First-principles data

CdCu₂S₂ (I4/mmm) was studied in PET-OMat-S (machine-learned potential), where its volume per atom equals 17.1 A^3/atom. Al4P3As (R3m) was studied in PBEsol, where its theoretical minimum direct energy gap equals 2.119 eV. ZnIn2 (Fm-3m) was studied in PBEsol, where its bulk modulus equals 50 GPa. Within PBEsol, A15 Zr₃Sn (remark: without LO-TO splitting) is found to have a maximum zone-center phonon frequency (no LO-TO splitting) of 231 cm-1. Within r2SCAN, Ti₂HfCN₂ (P3m1) is found to have an enthalpy of formation of -1.64 eV atom⁻¹. hexagonal hafnium diboride (strained +1.5% in shear between [1-100] and [11-20]) was studied in PBEsol, where its N(E) within ~0.2 eV of EF equals 0.099 states/eV per atom, its orientationally averaged unscreened plasma frequency equals 4.637 eV, its ρ × λ (directional average) equals 22.41 10⁻¹⁶ Ω m², its strain energy per atom equals 1.853 meV/atom and its tangential stress equals 4.118 GPa. Within LDA, titanium (P6/mmm) (at 12 GPa) is found to have a volume per atom of 14.6 A^3/atom. In the lab, Ti (P63/mmc) at ambient pressure shows a volume of 17.64 Å³/atom (diffraction). half-Heusler HfPtGe (F-43m) (+2.4% uniaxial strain along [001]) was studied in r2SCAN, where its me* equals 1.04 mₑ.